When rutile (titanium dioxide) (P = 2.5 GPa) is calculated with DFT (r2SCAN), the a is 4.577 Å, the length of lattice vector c is 2.948 Å, the theoretical density is 4.295 g/cm³, the average nearest-neighbor distance is 1.944 Å and the mean Ti-site bond distance (CN = 6) is 1.952 Å. Experiment gives TiO2 (rutile, P42/mnm) at ambient pressure a = 4.584, c = 2.953 Å and a density of 4.2 g/cm³.

We ran WC on silver (Ag) (space group Fm3̄m) (-2% strain applied along the [110] axis) and found that its volume is 16.8 Å3/atom. When unstrained Ag (Fm-3m) is measured, the volume is 17.05 Å³/atom (293 K, diffraction).

We ran LAK on intermetallic RhCu₂Zn₄ (space group I4/mmm) (remark: doubtful: it includes the strain energy of another functional's geometry) and found that its ΔH_f is -0.20 eV/atom.

We ran hybrid DFT (HSE06) on Sn₂ZrS₃Te₃ (space group P3m1) and found that its N(E) within ~0.2 eV of E_F is 0.146 states/eV per atom.

We ran DFT (r2SCAN) on Y3ScS4 (space group Pm-3m) (remark: doubtful: it includes the strain energy of another functional's geometry) and found that its ΔH_f is -2.24 eV/atom.

When intermetallic TaPt (space group P4/mmm) is calculated with DFT (r2SCAN), the ΔH_f is -0.69 eV/atom.

When intermetallic NiCu₂Sn₂ (space group P6̄m2) (+3.6% shear, axes [11̄00] and [0001]) is calculated with MS-PBEl, the N(E) within ~0.2 eV of E_F is 0.258 states/eV per atom.

When ordered In₀.₅Ga₀.₅AsO₄ (space group P1̄) (constrained to the InGaSb₂O₈ lattice) is calculated with hybrid DFT (HSE06), the computed band-gap energy is 1.45 eV.